First-principles data

Al2GaSb3 (P3m1), Hg atom occupying an Al lattice site (HgAl) (site 1 of 4), 6.25% Hg doping
functional: PBEsol
remark: doubtful: the moment doesn't fit the electron count, so bands are partly filled on this k-mesh
M_tot per cell: 0.545 Bohr magnetons
largest local magnetic moment (spin contribution): 0.045 Bohr magnetons

(010)-oriented GeSi2N4 surface (P2_1/m), film 7.4 angstroms in thickness
functional: LDA
valence band maximum below the vacuum level: 6.06 eV

(110)-oriented Al2NiRu surface (P4/mmm), film 4.2 angstroms in thickness
functional: r2SCAN
near-Fermi-level density of states (DOS, window half-width ≈ 0.2 eV): 0.740 states/eV per atom

W6Mo (C2/m), (110) surface, 4.3 Å film
functional: r2SCAN
remark: doubtful: it includes the strain energy of another functional's geometry
surface energy per unit area: 3.57 J/m2

(11-20)-oriented Si5CGe4 surface (R3m), film 3.8 angstroms in thickness
functional: PBEsol
surface energy per unit area: 0.75 J/m2

gallium(III) antimonide (P3m1), neutral Sb vacancy defect (VSb), 36-atom simulation cell
functional: PBEsol
average outward displacement of the defect's nearest neighbors: -0.397 angstrom
maximum atomic displacement in the host lattice: 0.970 angstrom

In2GaP3 (Imm2), (010) surface, 6.1 Å film
functional: HSE06@PBE
theoretical bandgap: 1.15 eV

InGa2P3 (Cmc21)
functional: PBE+D3
remark: doubtful: it includes the strain energy of another functional's geometry
mixing energy relative to GaP and InP in the P63mc structure: 6.327 meV/atom

calcite-type aluminium orthoborate
functional: MACE-MPA-0 (machine-learned potential)
atomic volume: 8.2 A^3/atom
lab value: volume 7.91 Å³/atom (diffraction)

(10-10)-oriented Sn2CuPt surface (P-3m1), film 7.1 angstroms in thickness
functional: PBE
work function Φ: 4.25 eV

PdHfSi (Pnma), Ta atom occupying a Hf lattice site (TaHf), 25% Ta doping
functional: AM05
theoretical energy of the lowest unoccupied state relative to the highest occupied state: 0.000 eV

Ag, (001) film, about 10 Å thick, with Au for the outermost Ag
functional: RPBE
theoretical bandgap: 0.00 eV

Al3GaInSb5 (Cm)
functional: PBEsol
hole effective mass (harmonic mean over directions): 0.114 mₑ
mixing energy relative to Ga2Al3Sb5 and In2Al3Sb5 in the Imm2 structure: 1.516 meV/atom

chromium(III) bromide, sheet
functional: HSE06
valence band maximum below the vacuum level: 7.62 eV

SnSb2S2Te2 (R-3m), neutral Sn-on-Te antisite, 28-atom cell, from the pure elements
functional: r2SCAN
formation energy: -0.98 eV

W3Nb (Fm-3m)
functional: PBE
bulk modulus: 271 GPa

RuLaSr2O6 (R-3), Sc atom occupying a La lattice site (ScLa), substituted fraction x = 1/4
functional: PBE
remark: not the ground state; doubtful: the moment doesn't fit the electron count, so bands are partly filled on this k-mesh
M_tot per cell: 11.6 Bohr magnetons
largest local magnetic moment (spin contribution): 1.833 Bohr magnetons

Pt5Ru3 (C2/m)
functional: optB88-vdW
near-Fermi-level density of states (DOS, window half-width ≈ 0.4 eV): 1.102 states/eV per atom

(11-20)-oriented hexagonal cadmium(II) telluride surface, film 11.7 angstroms in thickness
functional: PBE+D3
electron affinity: 3.80 eV
lab value: CdTe (F-43m): electron affinity 4.4 eV (approximate value)

AlGa2AsSb2 (P3m1)
functional: PET-OMat-S (machine-learned potential)
softest optical mode frequency at q = 0 (negative if unstable): 41.32 cm⁻¹

(100)-oriented MoNb surface (P2/m), film 6.5 angstroms in thickness
functional: r2SCAN
near-Fermi-level density of states (DOS, window half-width ≈ 0.2 eV): 1.066 states/eV per atom

Li2GeO3 (Cmc21), Si substituting for Ge, 1 in 6
functional: PBE
theoretical width of the largest electronic gap close to EF: 3.724 eV
theoretical energy of the lowest unoccupied state relative to the highest occupied state: 3.724 eV
lab value: undoped Li2GeO3 (Cmc21): optical gap 6.0 eV

SnGeSb4Te8 (Cm)
functional: PET-MAD-S 1.6+D3(BJ) (machine-learned potential)
G_VRH: 17.19 GPa
modulus of elasticity (Hill average): 43.63 GPa
Poisson's ratio from the Hill-averaged bulk and shear moduli: 0.269

AlGaN2, (11-20) film, ~8 Å thick, outermost Ga replaced by Sc
functional: RPBE
electron affinity: 1.94 eV